| Formula | Space group | Case | Theory | Volume [Å³/atom] | experiment |
|---|---|---|---|---|---|
| SmAlSF<sub>4</sub> | P2<sub>1</sub>/c | - | r²SCAN+rVV10 | 14.9 | - |
| Bi<sub>2</sub>CuAlS<sub>5</sub> | Immm | - | r²SCAN+rVV10 | 23.0 | - |
| Ni2Ge | P63/mmc | no spin | DFT-r2SCAN | 11.5 | - |
| Nb<sub>3</sub>NiSi<sub>2</sub> | P2<sub>1</sub>/m | - | DFT-r2SCAN | 15.0 | - |
| Hf<sub>6</sub>Ge | P6<sub>3</sub>/m | - | DFT-r2SCAN | 20.9 | - |
| GaRhO<sub>3</sub> | R3c | spin-restricted | r²SCAN+U | 10.2 | - |
| TcFe2Co | Cmcm | - | DFT-PBEsol | 10.8 | - |
| LaTiSbS6 | P21/m | - | r²SCAN+rVV10 | 22.8 | - |
| Ba<sub>2</sub>ZnZrS<sub>5</sub> | I4/mmm | - | DFT-r2SCAN | 28.6 | - |
| MnFeSc<sub>2</sub>O<sub>6</sub> | P321 | - | r²SCAN+U | 11.1 | - |
| Li<sub>2</sub>CdGe<sub>3</sub> | P3m1 | - | DFT-r2SCAN | 18.9 | - |
| Sn<sub>2</sub>C | C2/m | - | DFT-r2SCAN | 28.2 | - |
| NbV7Te8 | C2/m | - | r²SCAN+rVV10 | 22.7 | - |
| Cu<sub>4</sub>O<sub>3</sub> | I4<sub>1</sub>/amd | - | DFT-r2SCAN | 11.8 | volume 12.09 Å³/atom (diffraction) |
| Cu<sub>5</sub>Te<sub>2</sub> | R-3m | spin-restricted | r²SCAN+rVV10 | 17.2 | - |
| Tl<sub>2</sub>Ba<sub>2</sub>GeSe<sub>5</sub> | P2<sub>1</sub> | - | DFT-r2SCAN | 35.1 | - |
| NaPb | R-3m | - | r²SCAN+rVV10 | 31.5 | NaPb (I41/acd): volume 31.04 Å³/atom (diffraction) |
| Pb<sub>2</sub>TiO<sub>3</sub> | Cmcm | - | r²SCAN+U+rVV10 | 16.4 | - |
| La2WO5(O2) | Pbca | - | r²SCAN+rVV10 | 13.1 | - |
| RuVO4 | Cc | - | r²SCAN+U | 10.3 | - |
| MnCo<sub>2</sub>As | I-4m2 | - | DFT-r2SCAN | 12.8 | - |
| AgInO(AsO4) | P-1 | - | r²SCAN+rVV10 | 13.2 | - |
| CaRuO4 | Pbcn | - | DFT-r2SCAN | 13.1 | - |
| Hf7Si | C2/m | - | DFT-r2SCAN | 21.0 | - |